[r²SCAN] MgFe3AlZrO9 in No. 158: highest magnetic moment on any atom = 3.62 μ_B, Js = 0.00 T, magnetic energy difference ΔE = E_other − EFM (lowest-energy other order) = -334 meV per magnetic atom
[r2SCAN+rVV10] CuZrSbO5 in P1 (remark: the magnetic order is undecided): highest magnetic moment on any atom = 0.60 μ_B, Js = 0.00 T, absolute spin polarisation at the Fermi level = 0.00 %
[r²SCAN] Z phase (CrNbN): highest magnetic moment on any atom = 1.33 μ_B, Js = 0.00 T, absolute spin polarisation at the Fermi level = 0.00 %, magnetic energy difference ΔE = E_other − EFM (lowest-energy other order) = -50 meV per magnetic atom
[HSE06] CsFeO2 in No. 198: highest magnetic moment on any atom = 3.71 μ_B, magnetic energy difference ΔE = E_other − EFM (lowest-energy other order) = -346.1 meV per magnetic atom; vs measured: CsFeO2 (Pbca): ordered moment 3.9 μB (for Fe, neutron powder diffraction)
[r²SCAN] MnNi6Ge in No. 225: highest magnetic moment on any atom = 3.55 μ_B, Js = 0.84 T, absolute spin polarisation at the Fermi level = 24 %, magnetic energy difference ΔE = E_other − EFM (lowest-energy other order) = 31 meV per magnetic atom
[r2SCAN+rVV10] Y2Mn3P4 in No. 36: highest magnetic moment on any atom = 3.90 μ_B, Js = 0.00 T, absolute spin polarisation at the Fermi level = 0.00 %, magnetic energy difference ΔE = E_other − EFM (lowest-energy other order) = -260.5 meV per magnetic atom
[r2SCAN+rVV10] Ga2TaSe5 in P1 (remark: the magnetic order is undecided): highest magnetic moment on any atom = 0.29 μ_B, Js = 0.00 T, absolute spin polarisation at the Fermi level = 0.00 %, magnetic energy difference ΔE = E_other − EFM (lowest-energy other order) = -2 meV per magnetic atom
[r²SCAN] SrCoN in No. 63: highest magnetic moment on any atom = 1.42 μ_B, Js = 0.00 T
[r²SCAN] Fe2Rh in P-3m1: highest magnetic moment on any atom = 3.28 μ_B, Js = 2.12 T, absolute spin polarisation at the Fermi level = 19 %, magnetic energy difference ΔE = E_other − EFM (lowest-energy other order) = 156 meV per magnetic atom
[r2SCAN+rVV10] FeGeTe3 in No. 148 (remark: the magnetic order is undecided): highest magnetic moment on any atom = 3.08 μ_B, Js = 0.00 T, absolute spin polarisation at the Fermi level = 0.00 %
[r²SCAN] Ba4CuN3 in No. 10: highest magnetic moment on any atom = 0.23 μ_B, Js = 0.01 T, absolute spin polarisation at the Fermi level = 48 %, magnetic energy difference ΔE = E_other − EFM (lowest-energy other order) = -48 meV per magnetic atom
[r2SCAN+U] CrV2O6 in No. 7: highest magnetic moment on any atom = 2.33 μ_B, Js = 0.52 T, magnetic energy difference ΔE = E_other − EFM (lowest-energy other order) = 1 meV per magnetic atom